{"formula": "KLaTi2O6", "sg": "C2/m", "case": "-1% uniaxial strain along [010]", "xc": "MACE-MPA-0 (machine-learned potential)", "volume [Å³/atom]": 17.1}
{"formula": "WZn7", "sg": "Fm-3m", "xc": "HSE06", "calculated band gap [eV]": 0.00}
{"formula": "MgZr3N", "sg": "Pmmm", "case": "at 4 GPa", "xc": "PBEsol", "volume [Å³/atom]": 17.9}
{"formula": "PdAuZn10", "sg": "C2/m", "xc": "r2SCAN", "mean distance from the Au site to its 12 nearest neighbours [Å]": 2.745}
{"formula": "Ba2IrNiO6", "sg": "Fm-3m", "case": "(001) plane strained biaxially by +1%", "xc": "r2SCAN+rVV10", "largest spin moment on one atom [μB]": 1.762, "energy relative to the unstrained cell [meV/atom]": 1.877, "mean in-plane stress, positive in tension [GPa]": 2.299}
{"formula": "Ca6HfO8", "sg": "Fm-3m", "xc": "HSE06", "calculated band gap [eV]": 5.88}
{"formula": "Ti2GaSn", "sg": "I-4m2", "xc": "PBEsol", "phonon-limited resistivity at 300 K [μΩ cm]": 30.2}
{"formula": "Sn2Pb2S2TeSe", "sg": "Pm", "xc": "r2SCAN+rVV10", "mean distance from the Pb site to its 3 nearest neighbours [Å]": 2.954}
{"formula": "HfSiO4", "sg": "P4/nbm", "xc": "optB86b-vdW", "volume [Å³/atom]": 9.6, "observed": "HfSiO4 (I41/amd): volume 10.73 Å³/atom (diffraction)"}
{"formula": "SrCa3SiGeO8", "sg": "C2", "xc": "r2SCAN", "volume [Å³/atom]": 14.0}
{"formula": "Al2Si2S3O3", "sg": "P1", "xc": "SevenNet-0 (machine-learned potential)", "remark": "doubtful: the cell and its end members may not have kept one structure", "energy of mixing from AlSiO3 and AlSiS3 in the P-31m structure [meV/atom]": 96.02}
{"formula": "AlScCu2O2Te2", "sg": "P4mm", "xc": "HSE06", "remark": "without LO-TO splitting", "highest zone-center phonon frequency [cm-1]": 562}
{"formula": "CsMgAgTe2", "sg": "I-4m2", "xc": "HSE06", "calculated smallest direct gap [eV]": 2.462, "hole mass (harmonic mean over directions) [m_e]": 0.517}
{"formula": "Ni3Sb", "sg": "Pm-3m", "xc": "PBEsol+DMFT", "largest lasting moment of a d shell in the paramagnet [μB]": 0.093, "largest instantaneous moment of a d shell [μB]": 0.982, "mass enhancement of the quasiparticles": 1.485}
{"formula": "Na2TiTeO6", "sg": "R-3", "xc": "CAM-B3LYP+SOC", "volume [Å³/atom]": 10.8}
{"formula": "MgSn2GeO4", "sg": "I4mm", "xc": "HSE06", "calculated band gap [eV]": 2.07}